DFT results

formula; space group; system; method; remark; result; measured
cubic TiPbO3; No. 221; -; vdW-DF2; -; "polycrystalline shear modulus in the Voigt-Reuss-Hill approximation 84.12 GPa; Young's modulus (Voigt–Reuss–Hill average) 214.2 GPa; C11 249.7 GPa; C12 111.1 GPa; C44 95.71 GPa"; "C11 = 234 GPa (cubic paraelectric, 783 K), C44 = 62 GPa (cubic paraelectric, 783 K); TiPbO3 (P4mm): Young's modulus = 81 GPa (298 K)"
trigonal ZnCaSSe; No. 156; -; PET-MAD-S 1.6+D3(BJ) (machine-learned potential); -; volume per atom 26.2 A^3/atom; -
orthorhombic TeSeMoO9; No. 38; -; SevenNet-l3i5 (machine-learned potential); -; volume per atom 13.6 A^3/atom; -
Zr5CuSb3; P63/mcm; -; WC; -; N(E) within ~0.4 eV of EF 0.618 states/eV per atom; -
monoclinic Ni2Cs2O3; No. 14; -; PBE+U; -; max. atomic spin moment ms 1.560 Bohr magnetons; -
HfTa3Si4; Pmm2; -; rev-vdW-DF2; doubtful: it includes the strain energy of another functional's geometry; E_f -0.26 eV/atom; -
SnScSbSe4; -; freestanding sheet; r2SCAN meta-GGA; doubtful; CBM depth below vacuum 4.07 eV; -
monoclinic ZrHfO4; No. 7; -1% uniaxial strain along [010]; DFT (PBE); -; maximum first-shell Zr–neighbour separation r_max 2.292 Å; -
cubic HfSiO4; No. 216; -; MACE-MPA-0+D3(BJ) (machine-learned potential); -; volume per atom 23.3 A^3/atom; HfSiO4 (I41/amd): volume = 10.73 Å³/atom (diffraction)
trigonal Ga2In6Se5S3; No. 156; -; GLLB-SC; -; electron effective mass 0.13 m₀; -
tetragonal CuBa2O2Te; No. 123; -0.5% uniaxial strain along [001]; PET-OMat-S (machine-learned potential); -; volume per atom 22.8 A^3/atom; -
Si2GeN4; P21/m; +1.2% shear strain between [100] and [010]; PET-OMat-S+D3(BJ) (machine-learned potential); -; "total energy per atom referenced to zero strain 0.410 meV per atom; τ 0.950 GPa"; -